Simulation summary

PET-MAD-S 1.6 (machine-learned potential) run on HgLaMg2P3 (P6_3/mmc, no. 194) finished: lowest optical phonon at the zone centre (negative if imaginary) = 13.87 cm⁻¹
DFT-r2SCAN run on Ta2HfW5 (Pmm2) finished: formation energy = 0.15 eV/atom
mBEEF run on dizirconium silicide (I4/mcm, no. 140) finished: density of states within about 0.2 eV of the Fermi level = 0.461 states/eV per atom
DFT-r2SCAN run on C2RhY (Amm2, no. 38) finished: longest distance from Rh to its first shell of neighbours = 2.131 Å
DFT-r2SCAN run on Ag2KSbSe4 (I-42m, no. 121), (100) plane strained biaxially by -1% finished: calculated smallest direct gap = 0.445 eV
DFT-r2SCAN run on AgTi3 (Pm-3n, no. 223), (001) plane strained biaxially by -2% finished: density of states within about 0.2 eV of the Fermi level = 1.091 states/eV per atom, energy relative to the unstrained cell = 11.00 meV/atom, mean in-plane stress, positive in tension = -5.455 GPa
DFT-HSE06 run on As2Ca2SSr2 (I4/mmm, no. 139) finished: formation energy = -1.43 eV/atom
DFT-PBEsol run on Cd2HgSe3 (P-4m2, no. 115) (remark: without LO-TO splitting) finished: highest zone-center phonon frequency = 189 cm-1
DFT (LDA) run on Ag2GaO4 (I4_1/a, no. 88) (remark: doubtful: it includes the strain energy of another functional's geometry) finished: formation energy = -0.75 eV/atom
optB86b-vdW run on AlB2GaN4 (Amm2, no. 38), (001) plane strained biaxially by -1.5% finished: volume = 8.1 Å³/atom
r2SCAN+SOC run on Mg2AuAg (Fm-3m) finished: volume = 17.5 Å³/atom
DFT-HSE06 run on Ga5P3Sb2 (I-4m2) finished: calculated smallest direct gap = 1.042 eV
DFT-r2SCAN run on wurtzite cadmium selenide, uniaxial strain ε = -0.75% along [11-20] finished: volume = 28.9 Å³/atom; vs observed: unstrained CdSe (P63mc): volume = 28.05 Å³/atom (diffraction)
PBEsol+D3(BJ) run on AgBaLaS3 (Cmcm, no. 63) finished: formation energy = -1.83 eV/atom
DFT-HSE06 run on Ga2Al3P2Sb3 (R3m), at 6 GPa finished: lattice constant a = 4.042 Å, lattice constant c = 49.92 Å, density = 4.567 g/cm³, mean distance to the nearest neighbour = 2.427 Å, shortest distance from P to its first shell of neighbours = 2.323 Å, longest distance from P to its first shell of neighbours = 2.416 Å
DFT-r2SCAN run on Al2GaIr (Cmcm, no. 63), cell parameters taken from CoGaAl2 finished: electron-phonon coupling constant λ = 0.388, electrons' mean free path at 300 K = 9.458 nm
DFT-r2SCAN run on InGa3P3Sb (R3m) finished: formation energy = -0.35 eV/atom
PET-OMat-S (machine-learned potential) run on BNi6Sn2 (Fm-3m, no. 225) finished: lowest optical phonon at the zone centre (negative if imaginary) = 91.66 cm⁻¹
optB88-vdW run on 4H-silver, (0001) plane strained biaxially by -2% (remark: doubtful) finished: energy relative to the unstrained cell = 9.998 meV/atom
DFT-HSE06 run on Heusler AlHfPd2 (Fm-3m, no. 225) finished: density of states within about 0.4 eV of the Fermi level = 0.424 states/eV per atom
PBEsol+DMFT run on Mo3Ta (P2/m, no. 10) finished: largest lasting moment of a d shell in the paramagnet = 0.000 μB, largest instantaneous moment of a d shell = 1.746 μB, mass enhancement of the quasiparticles = 1.074
AM05 run on Ag5Au (Pmmm, no. 47) finished: calculated band gap = 0.00 eV
DFT-HSE06 run on AgGa3Li2O6 (C2/m, no. 12) finished: calculated band gap = 4.11 eV
r2SCAN+rVV10 run on Ba3NiO4 (I4/mmm) finished: volume = 17.0 Å³/atom